Simulation summary

- rhombohedral ScInN₂ (R3̄m): MACE-MPA-0+D3(BJ) (machine-learned potential) (remark: without LO-TO splitting) highest-frequency Γ mode without LO–TO splitting 517 1/cm
- trigonal HfV₅CN₅ (P3m1), -2.4% biaxial strain parallel to (0001): GFN1-xTB (tight binding) (remark: doubtful: it relaxed to a cell whose proportions differ from the given one's by over 8%) strain energy Es 9.904 meV/atom, mean biaxial stress (tension positive) -8.742 GPa
- rhombohedral MgZnGe₂O₆ (R3), -1.6% uniaxial deformation along [112̄0]: rigid-ion Morse (force field) strain energy Es 2.388 meV/atom, stress along the uniaxial loading direction (positive for tension) -4.881 GPa
- Ruddlesden–Popper KLaTiO₄: PBEsol (remark: without LO-TO splitting) highest-frequency Γ mode without LO–TO splitting 863 1/cm
- trigonal MgNiO₂ (P3m1): PBEsol+U magnetization M 0.50 μB per atom
- Y2PTe2S (P-3m1): r2SCAN ΔEf -0.96 eV/atom
- monoclinic HfCl₄ (hafnium(IV) chloride) (P2/c): GLLB-SC calculated minimum direct band gap 6.404 eV
- tetragonal Hf₃ZrC₄ (P4/mmm), constrained to the Hf₃TiC₄ lattice: PBEsol lowest optical phonon frequency at Γ (imaginary shown as negative) 117.5 1/cm
- trigonal CdCu₃O₄ (P3m1): PBEsol volume 12.2 Å^3/atom
- orthorhombic NaLiMg₂F₆ (Amm2), -1% biaxial strain parallel to (100): HSE06@PBE calculated bandgap energy 9.57 eV
- MAX-phase Ti₂CGe, -0.75% uniaxial deformation along [0001]: PBEsol volume 13.0 Å^3/atom
- cubic Al₃Sn (Pm3̄n): PBE volume 20.3 Å^3/atom
- cubic Sc₃AlSi (Pm3̄m): LDA Hill-averaged shear modulus GH 42.92 GPa, E_Hill 106.5 GPa, stiffness matrix element C11 188.6 GPa, stiffness matrix element C12 8.23 GPa, stiffness matrix element C44 24.78 GPa, Poisson's ratio (Voigt–Reuss–Hill average) 0.240
- perovskite-type LuRh₃B: PBE crystal density 11.29 g/cc, average nearest-neighbour interatomic distance 2.260 Å, unit cell dimension a 4.174 Å, average Lu-site bond length (12 nearest neighbors) 2.952 Å; vs measured: a = 4.126 Å (powder)
- NaBiS2 (I41/amd), +2% biaxial strain in the (001) plane: PET-OMat-S (machine-learned potential) strain energy Es 7.903 meV/atom, mean biaxial stress (tension positive) 2.488 GPa
- Ni8In2As (P4/mmm): PBE largest atomic spin magnetic moment 0.000 μB